Simulation summary

PBEsol run on AlCu₂InSe₄ (I4̄), -3% uniaxial strain along [100] finished: lattice parameter c = 11.46 Å, density = 5.386 g/cm³, avg. NN distance r_NN = 2.419 Å, d_min(Se–first shell) = 2.387 Å, longest Se–neighbour distance in the first coordination sphere = 2.601 Å, mean lateral strain ε_lat = 1.195 %
MACE-MPA-0 (machine-learned potential) run on RuCo2PdSi8 (P4/mmm) finished: bulk modulus = 166 GPa
PBE run on BST 50/50 (Amm2) finished: calculated band gap = 2.16 eV; vs expt.: Ba0.5Sr0.5TiO3 (alloy, Pm-3m): optical gap 3.05 eV (film, spin-coated at 5500 rpm on Si(100), annealed 850 C, reflectance Tauc plot)
PBEsol run on CdMg₃O₄ (Cm) finished: m_h* (harmonic average over directions) = 2.254 m₀
r2SCAN run on HfN₂Zr (Pmmn) (remark: doubtful) finished: Fermi-level density of states = 0.294 states/eV per atom
rev-vdW-DF2 run on Br₃CrIn (P2₁/c), -1.5% biaxial strain in the (001) plane, other dimensions held finished: net spin moment = 0.80 μB/atom
rigid-ion Morse (force field) run on tetragonal rutile tin(IV) oxide, +2% biaxial strain in the (001) plane finished: mean atomic volume = 12.3 Å³/atom; vs expt.: unstrained SnO2 (P42/mnm): volume 11.92 Å³/atom (diffraction)
Stillinger-Weber (force field) run on Hg₄SeTe₃ (P4̄3m) finished: mean atomic volume = 32.2 Å³/atom
MACE-MPA-0 (machine-learned potential) run on GaO₆Sc₃ (R3) finished: E_f = -3.23 eV per atom
r2SCAN run on AgCu₄ (C2/m), +2% biaxial strain in the (100) plane, other dimensions held finished: average DOS within approximately ±0.2 eV of the Fermi level = 0.294 states/eV per atom, mean in-plane normal stress in the tension-positive convention = 5.651 GPa
PBEsol run on K2S2O4ClF (Pm) finished: a = 4.956 Å, unit cell dimension b = 5.558 Å, lattice parameter c = 7.653 Å, density = 2.143 g/cm³, avg. NN distance r_NN = 1.895 Å, conventional unit-cell parameter β = 106.6 deg
PBE run on t-platinum dibismuthide, -2% biaxial strain in the (0001) plane finished: a = 6.544 Å, lattice parameter c = 6.481 Å, density = 12.71 g/cm³, avg. NN distance r_NN = 2.821 Å, d_min(Pt–first shell) = 2.787 Å, longest Pt–neighbour distance in the first coordination sphere = 2.945 Å; vs expt.: unstrained PtBi2 (pyrite, Pa-3): density 13.526 g/cm³ (298 K); unstrained PtBi2 (trigonal layered, noncentrosymmetric P31m): a = 6.571, c = 6.171 Å (single crystal, single-crystal X-ray diffraction)
LDA (VWN)+SOC run on titanium(IV) selenide, isolated sheet, -2% biaxial strain in its plane finished: average DOS within approximately ±0.2 eV of the Fermi level = 0.337 states/eV per atom
PBEsol run on O₆SnSr₂Zr (P4/mmm), at 2.5 GPa finished: calculated direct gap E_g,dir = 3.896 eV
HSE06@PBE run on CdO₂Sn (P4/nmm), at 3 GPa finished: calculated band gap = 1.51 eV
revPBE+D3(BJ) run on SSeZn₂ (P3m1) finished: mean atomic volume = 20.8 Å³/atom
r2SCAN run on Al₂O₇Zr₂ (C2/m), at 4 GPa finished: m_h* (harmonic average over directions) = 1.619 m₀
r2SCAN run on C₅Si₄Ta (P3m1) (remark: doubtful: it includes the strain energy of another functional's geometry) finished: E_f = -0.17 eV per atom
HSE06 run on hafnium titanate (P4̄m2), at 12 GPa finished: calculated direct gap E_g,dir = 4.027 eV
PBE run on TiSiC2 (P3m1), on the lattice of HfSiC2 finished: avg. NN distance r_NN = 2.013 Å, ⟨d⟩ from the Ti site to its 4 NNs = 2.094 Å
PET-OMat-S (machine-learned potential) run on rhombohedral sodium metaniobate (R3c), +0.8% biaxial strain in the (0001) plane finished: ΔE vs. the undeformed cell = 1.108 meV atom⁻¹, mean in-plane normal stress in the tension-positive convention = 1.694 GPa
EAM (force field) run on AgAl₂Ti (Fm3̄m) (remark: without LO-TO splitting) finished: highest optical phonon frequency at Γ = 225 cm⁻¹
GW (G0W0@PBE) run on BaClI (F4̄3m), on the lattice of SrClI finished: calculated band gap = 6.38 eV
PBE run on BiNbO4 (P-4m2) finished: density = 7.891 g/cm³, avg. NN distance r_NN = 2.130 Å, a = 3.609 Å, lattice parameter c = 5.912 Å, ⟨d⟩ from the Nb site to its 4 NNs = 1.995 Å; vs expt.: BiNbO4 (phase not stated): density 7.297 g/cm³ (from XRD lattice parameters)
MACE-MPA-0+D3(BJ) (machine-learned potential) run on Hf₂MgO₆Zn (R3) finished: softest optical mode frequency at q = 0 (negative if unstable) = 114.8 cm⁻¹
r2SCAN+rVV10 run on C₂Ge₂Si₃Sn (R3m) (remark: doubtful: it includes the strain energy of another functional's geometry) finished: E_f = 0.22 eV per atom
PBEsol run on O₇Sc₂Ti₂ (C2/m), +1.5% biaxial strain in the (010) plane, other dimensions held finished: ΔE vs. the undeformed cell = 5.862 meV atom⁻¹, mean in-plane normal stress in the tension-positive convention = 5.048 GPa
PBE run on Sn3PbO4, sheet, -1.6% uniaxial strain in its plane, at right angles to a shortest lattice vector finished: calculated band gap = 2.78 eV
PBE run on elemental ruthenium finished: bulk modulus = 322 GPa; vs expt.: bulk modulus 321 GPa (hexagonal)
r2SCAN run on HfO₄V (P4̄m2) finished: a = 3.449 Å, lattice parameter c = 5.119 Å, density = 8.003 g/cm³, avg. NN distance r_NN = 1.969 Å
Stillinger-Weber (force field) run on Cd₆STe₅ (P4̄m2) finished: bulk modulus = 45 GPa
rev-vdW-DF2 run on SnGeSeTe (Pm), +1.6% uniaxial strain along [010], other dimensions held finished: ΔE vs. the undeformed cell = 1.259 meV atom⁻¹, uniaxial stress σ (positive in tension) = 1.000 GPa